Simulation summary

crystal & space group & expt. & method & cell volume per atom [Å^3/atom] \\
\hline
palladium trifluoride & P321 & volume 13.03 Å³/atom (diffraction) & DFT-r2SCAN & 14.2 \\